First-principles data

TeSe2 (space group P-3m1, #164) by rev-vdW-DF2 -> volume 26.9 Å³ per atom
digallium pentatelluride (space group I4/m, #87), +2% [100] uniaxial strain by GW (G₀W₀@HSE06) -> calculated smallest direct gap 2.023 eV [measured: Ga2Te5 (I4/m): smallest direct gap 1.36 eV (film, optical absorption corrected for scattering)]
InAl5P3Sb3 (space group P3m1), -1.6% biaxial strain in the (0001) plane by DFT (PBEsol) -> density of states within about 0.4 eV of the Fermi level 0.110 states/eV per atom, energy relative to the unstrained cell 5.137 meV/atom, mean in-plane stress, positive in tension -2.058 GPa
W3S5Se (space group P3m1) by GFN1-xTB (tight binding) (remark: doubtful: it relaxed to a cell whose proportions differ from the given one's by over 8%) -> calculated band gap 1.32 eV
FeMnPt4Ni4 (space group P4mm, #99) by PET-OMat-S (machine-learned potential) (remark: not the ground state) -> shear modulus (Hill average) 93.01 GPa, Young's modulus (Hill average) 246.5 GPa, elastic constant C11 407.5 GPa, elastic constant C12 154.7 GPa, elastic constant C13 186.8 GPa, elastic constant C33 272.4 GPa
MgMnGe (space group P4/nmm, #129) by DFT (PBEsol) -> formation energy -0.21 eV per atom
strontium indium sulfide (space group I422, #97) by DFT (PBEsol) -> calculated smallest direct gap 2.267 eV
NbV5 (space group P-3m1, #164) by WC -> density of states within about 0.2 eV of the Fermi level 1.649 states/eV per atom
ordered AlTe0.5S0.5 (space group P4/mmm, #123) by DFT (PBEsol) -> volume 21.0 Å³ per atom
α-yttrium pyrosilicate, +0.5% [001] uniaxial strain by DFT (PBEsol) -> static dielectric constant 13.8
C10H8N2O2S (space group P-1, #2) by r2SCAN+D3(BJ) -> volume 10.0 Å³ per atom [measured: volume 10.55 Å³/atom (100 K, diffraction)]
YIrIn (space group C2/m) by DFT-LDA (remark: doubtful: it includes the strain energy of another functional's geometry) -> formation energy -0.58 eV per atom
Zn8S5Se2Te (space group P3m1, #156), biaxial ε_∥ = -0.75%, (0001) plane by HSE06 hybrid DFT -> calculated smallest direct gap 1.129 eV, median energy of the optical transitions 6.771 eV
manganese(II) sulfide (space group R-3m, #166) by DFT-LDA -> hole mass (harmonic mean over directions) 0.241 m_e, largest spin moment on one atom 4.363 μB [measured: MnS (α, Fm-3m): ordered moment 5 μB (for Mn, 4.2 K)]
Rb2KI3Br6 (space group C2/m) by CAM-B3LYP -> calculated band gap 5.74 eV
Ta8Co2AlGa (space group P422, #89), biaxial ε_∥ = -3%, (001) plane by DFT-LDA -> density of states within about 0.4 eV of the Fermi level 0.800 states/eV per atom
ordered MoSe1.5Te0.5 (space group P-1, #2), P-1 ordering, 41% unlike pairs by BEEF-vdW -> density of states within about 0.4 eV of the Fermi level 0.318 states/eV per atom
cobalt(III) selenide (space group P2_1/m, #11), +0.5% [001] uniaxial strain by AM05 -> density of states within about 0.2 eV of the Fermi level 0.759 states/eV per atom
aluminum monoselenide, nanosheet, both in-plane lattice constants changed by +1% by rev-vdW-DF2 -> energy relative to the unstrained cell 1.811 meV/atom, mean in-plane stress, positive in tension 0.918 N/m
KLiCrO4 (space group I-4, #82), biaxial ε_∥ = +2%, (001) plane by HSE03 -> calculated smallest direct gap 4.395 eV
GaBi3Se2Te4 (space group Imm2) by DFT (PBEsol) -> volume 29.0 Å³ per atom
TiWCo6 (space group Fm-3m, #225) by PET-OMat-S (machine-learned potential) -> formation energy -0.18 eV per atom
Ca3LaRh4Sn8 (space group Cm, #8), at a pressure of 1 GPa by HSE06 hybrid DFT -> calculated band gap 0.00 eV
aluminum titanate (space group Pnnm, #58), biaxial ε_∥ = +2%, (010) plane by HSE06 hybrid DFT -> calculated smallest direct gap 5.579 eV, mean in-plane stress, positive in tension 5.547 GPa
Co7Ni5 (space group Pmm2), +1% uniaxial strain along [001] by MACE-MPA-0 (machine-learned potential) -> energy relative to the unstrained cell 0.689 meV/atom, uniaxial stress, positive in tension 2.041 GPa
Zr2PtNi3Si4 (space group P-4m2, #115) by HSE06 hybrid DFT -> density of states within about 0.2 eV of the Fermi level 0.286 states/eV per atom, shear modulus (Hill average) 77.68 GPa, Young's modulus (Hill average) 205.3 GPa, elastic constant C11 293.9 GPa, elastic constant C12 116.5 GPa, elastic constant C13 150.7 GPa
NiCo3Al4 (space group P4/mmm, #123) by DFT (PBEsol) -> bulk modulus 187 GPa
BaPtZn3 (space group Pm-3m, #221) by DFT (PBEsol) (remark: without LO-TO splitting) -> highest zone-center phonon frequency 270 cm⁻¹
In2AlBAs4 (space group Amm2, #38), constrained to the In2AlBP4 lattice by r2SCAN meta-GGA (remark: doubtful: the gap is so narrow that the bands may be crossed or inverted) -> calculated smallest direct gap 0.109 eV
Rb2UBr6 (space group Fm-3m, #225) by DFT (PBEsol) -> largest spin moment on one atom 1.924 μB
YAgO3 (space group R-3c) by WC -> density of states within about 0.2 eV of the Fermi level 0.198 states/eV per atom
LaYRh2In4 (space group C2/m, #12), at a pressure of 1.5 GPa by PET-OMat-S (machine-learned potential) -> volume 22.5 Å³ per atom